At the r2SCAN+U level, La23GdCu7MnO48 (space group Cm, #8) (remark: the magnetic order is undecided) shows a net magnetization of 0.14 μ_B/atom.
According to r2SCAN+rVV10, TlScTe2 (space group R-3m, #166) has a B_0 of 39 GPa.
According to PBEsol, Pt2In3Pb (space group Pn-3m, #224) has a B_0 of 93 GPa.
According to revTPSS, LaNiSi2 (space group Cmcm, #63) has a net magnetization of 0.00 μ_B/atom.
At the r2SCANh level, Sr4GeN4 (space group C2/c, #15) shows a V/N of 18.1 A^3/atom.
At the HSE06+D3 level, TlBi4In6AlS18 (space group Pm) shows a formation enthalpy of -0.62 eV/atom.
At the r2SCAN+rVV10 level, Ti12N13 (space group P-3m1, #164) shows a formation enthalpy of -1.90 eV/atom.
According to the study of doping limits (r2SCAN, against HSE06's band edges), KSr2Ca2N2ClF2 (space group R3m, #160) has an n-type doping limit below the conduction band minimum of 1.06 eV.
At the r2SCAN+rVV10 level, CaNb2Se4 (space group Pbcm, #57) shows a B_0 of 75 GPa.
According to PBEsol, Zr2CdN (space group P63/mmc, #194) has a V/N of 17.1 A^3/atom.
At the r2SCAN+rVV10 level, tribarium silicate (space group I4/mcm, #140) shows a V/N of 16.4 A^3/atom. In the lab, it shows a volume of 16.62 Å³/atom (diffraction).
At the r2SCAN level, RhCu3H (space group P4/mmm, #123) shows a ρ of 9.52 g/cm^3, a signed distance to the hull of all other phases (positive above) of 24 meV atom⁻¹, a cohesive energy of 3.88 eV/atom and an electronic density of states at the Fermi level N(E_F) of 0.50 per eV per atom.
According to r2SCAN+rVV10, RbKNa2Bi2Si2O7(CO3)2 (space group P1, #1) has a CBM effective mass of 1.08 m₀.
According to PBEsol, TaNiB (space group Cmcm, #63) has a V/N of 10.9 A^3/atom.
At the r2SCAN level, aluminum orthoborate (space group C2/c, #15) shows an electronic dielectric permittivity ε_el (r2SCAN meta-GGA) of 3.08.
At the r2SCAN+U level, CaMnP4O12 (space group C2/c) shows a maximum atomic magnetic moment μ_max of 4.25 Bohr magnetons, a net magnetization of 0.00 T and an energy advantage of parallel spin alignment over the best alternative arrangement of -2 meV per magnetic atom.
According to r2SCAN+rVV10, Li2CdTe2 (space group P3m1) has a formation enthalpy of -0.88 eV/atom.
According to r2SCAN, Cr2W3O12 (space group Pbcn, #60) has a formation enthalpy of -2.32 eV/atom.
At the r2SCAN level, DyPdSb (space group F-43m, #216) (remark: 4f moments left out) shows a net magnetization of 0.00 μ_B/atom.
At the r2SCAN+rVV10 level, the (001) facet of tantalum pentoxide (space group C2/m, #12) shows an ionization potential of 9.16 eV.
According to HSE06, Ag3InF6 (space group P-31c, #163) has a calculated electronic band gap of 2.69 eV.
At the PBEsol level, La7ThTa7SiO32 (space group P1) shows a ρ of 7.93 g/cm^3 and a signed distance to the hull of all other phases (positive above) of 31 meV atom⁻¹.
According to r2SCAN, Hf2TaGaC2 (space group P-3m1, #164) has a calculated electronic band gap of 0.00 eV.
According to PBEsol, WPt (space group P2/m) has a V/N of 15.2 A^3/atom.
At the r2SCAN level, HfPtB (space group Pmmm, #47) shows a V/N of 13.5 A^3/atom.
At the r2SCAN level, a neutral missing Nb atom (VNb) in β-W-type Nb3In shows a total magnetic moment change ΔM upon vacancy formation of 0.00 Bohr magnetons.
At the r2SCAN+rVV10 level, K2Y4Sn2S11 (space group P4/ncc, #130) shows a B_0 of 39 GPa.
At the r2SCAN+rVV10 level, the (021) facet of Sc4Zr9S24 (space group C2/m, #12) shows a surface energy of 0.56 J m⁻².
According to HSE06, Ca4Al2Sb2Se3 (space group C2/m, #12) has a calculated minimum vertical gap between the valence and conduction bands of 1.66 eV and a bandgap calculated with spin–orbit coupling (SOC) of 1.06 eV.
According to r2SCAN+rVV10, the (332) facet of Zn4As2Se (space group I-42d, #122) has a surface energy of 0.58 J m⁻².
At the r2SCAN+rVV10 level, the (001) facet of BaLaPdGe (space group Pmmn, #59) shows a work function Φ of 2.10 eV.
According to r2SCAN+rVV10, Ba2Ac3O2N3 (space group I4/mmm, #139) (spin polarization neglected) has a ρ of 8.15 g/cm^3 and a cohesive energy of 5.54 eV/atom.